Calculated properties

rock-salt KBr (Fm-3m), at 2 GPa / LDA / calculated energy band gap: 4.60 eV [experimental value: KBr (NaCl structure, Fm-3m) at ambient pressure: band gap 7.5 eV (approximate value)]
MgZnSe2 (P63mc), P3m1 order with 50% unlike pairs / GGA-PBE / calculated energy band gap: 1.56 eV
BaPbSi2O6 (Amm2, #38) / SevenNet-0 (machine-learned potential) (remark: doubtful: it relaxed to a cell whose proportions differ from the given one's by over 8%) / atomic volume: 15.2 Å³/atom [experimental value: BaPbSi2O6 (Cmcm): volume 15.51 Å³/atom (296 K, diffraction)]
Mg2ZnO3 (Immm, #71), +4.5% (001) biaxial strain / GGA-PBEsol (remark: without LO-TO splitting) / highest-frequency Γ mode without LO–TO splitting: 464 cm^-1
Zn2STe (P6_3mc, #186) / Stillinger-Weber (force field) / atomic volume: 24.3 Å³/atom
SnSi7 (P-4m2, #115) / HSE06 / calculated energy band gap: 0.91 eV
HfN (P63/mmc), started as P63/mmc / GGA-PBEsol / atomic volume: 11.3 Å³/atom [experimental value: HfN (Fm-3m): volume 11.53 Å³/atom (diffraction)]
Pb2SnTiO6 (Pmm2, #25) / SevenNet-0 (machine-learned potential) / GH: 30.41 GPa / E_Hill: 78.57 GPa / Poisson's ratio from the Hill-averaged bulk and shear moduli: 0.292 / speed of sound (longitudinal, polycrystalline): 3.730 km/s / transverse elastic wave velocity in the polycrystal: 2.022 km/s / Debye temperature from elastic constants: 271.7 K
Ni6SbTe2 (I4mm, #107) / GGA-PBEsol / E_f: -0.21 eV/atom
Ta4Nb2C3N3 (P-62m) / PBE+rVV10L / atomic volume: 11.2 Å³/atom
LaCo3B4O12 (R32, #155), +1% (0001) biaxial strain / GGA-PBEsol (remark: doubtful) / direction-averaged hole mass mh (harmonic mean): 2.149 mₑ
cubic perovskite PbSnO3 / GGA-PBEsol / E_f: -1.42 eV/atom
FeS (P4/nmm), +1.6% biaxial strain in the (001) plane / PBE+D3(BJ) / atomic volume: 15.7 Å³/atom [experimental value: unstrained FeS (P4/nmm): volume 16.98 Å³/atom (diffraction)]
Cu3NbSe3S (R3m) / RPBE / direction-averaged hole mass mh (harmonic mean): 0.643 mₑ
CrMnO4 (Cmmm, #65), +2.4% uniaxial deformation along [001], cell otherwise fixed / GGA-PBE / mean NN distance: 1.919 Å / minimum first-shell distance around O: 1.919 Å / longest O–X distance (X = first-shell neighbor): 1.924 Å
HfGeO4 (P-4m2, #115) / r²SCAN / calculated energy band gap: 1.68 eV
Bi4PO4I (C2/m, #12) / HSE06 / calculated minimum direct band gap: 1.026 eV
β-CuCl / GGA-PBEsol / atomic volume: 18.6 Å³/atom [experimental value: volume 21.25 Å³/atom (diffraction)]
Al3GaO6 (Cm) / r²SCAN / atomic volume: 9.7 Å³/atom
GeI2, sheet / GGA-PBEsol / valence band maximum below the vacuum level: 5.77 eV
Cs2TlGaF6 (Fm-3m, #225) / PET-OMAD-S (machine-learned potential) / atomic volume: 19.0 Å³/atom
In2AlAsSb2 (Imm2), -4.5% biaxial strain in the (001) plane / GGA-PBE / direction-averaged in-plane stress σip (positive for tension): -3.457 GPa
PdPtSbPb (P3m1, #156) / revTPSS / DOS within ~0.2 eV of EF: 0.448 states/eV per atom / mean Fermi velocity ⟨vF⟩: 7.626 10⁵ m/s
Mo2Se3Te (Pmn21) / PBE+D3(BJ) / lattice parameter a: 3.330 Å / lattice parameter b: 13.09 Å / c lattice constant: 5.756 Å / crystallographic density Dx: 7.365 g/cc / mean NN distance: 2.560 Å
wurtzite MgTe, (0001)-plane biaxial strain: -3.6%, cell clamped out of plane / HSEsol / calculated energy band gap: 3.40 eV [experimental value: unstrained MgTe (β, wurtzite, P63mc): band gap 3.49 eV (direct)]
LiNiIn4 (I4/mcm, #140) / GGA-PBE / maximum site-projected spin moment: 0.000 μB
InB3N4 (Imm2) / r2SCAN+D3(BJ) / crystallographic density Dx: 3.715 g/cc / mean NN distance: 1.521 Å / lattice parameter a: 2.681 Å / lattice parameter b: 13.29 Å / c lattice constant: 5.102 Å / mean In-site bond distance (CN = 3): 1.878 Å
MgCuCrO4 (Pnma, #62) / r²SCAN / maximum site-projected spin moment: 1.610 μB
Cd2SSe (R3m) / GGA-PBE / electron band mass: 0.08 mₑ
Ba2YCu3O8 (P4/mmm, #123), +0.75% (100) biaxial strain / AM05 / DOS within ~0.4 eV of EF: 0.576 states/eV per atom
Mg (Im-3m, #229) / revPBE (remark: doubtful: it includes the strain energy of another functional's geometry) / total energy with respect to the P63/mmc structure: 16.90 meV atom⁻¹
Hg2GaAlO4 (P-3m1, #164) / MACE-MPA-0 (machine-learned potential) / bulk modulus K: 124 GPa